tetragonal AlGa2Sb3 in I-4m2 / DFT (LDA) / bulk modulus K: 56 GPa
monoclinic CuF4Na2 in P21/c, +3% uniaxial strain along [010], other dimensions held / SCAN / largest local spin magnetic moment μ_spin: 0.775 μB
orthorhombic Mn2O5Sr2 in Pbam, +0.75% biaxial strain in the (010) plane / DFT (r2SCAN) (remark: not the ground state) / a-axis length: 5.570 Å / b-axis length: 10.79 Å / c-axis length: 3.835 Å / mass density: 5.263 g/cm3 / average distance from each atom to its closest neighbor: 2.064 Å / shortest O nearest-neighbour distance: 1.889 Å; vs experiment: Mn2O5Sr2 (Pbam): a = 5.523, b = 10.761, c = 3.811 Å (diffraction, on the paper's own axes)
Sc2InN3 in P-3m1 / PET-OMat-S+D3(BJ) (machine-learned potential) / mean atomic volume: 12 Å³ per atom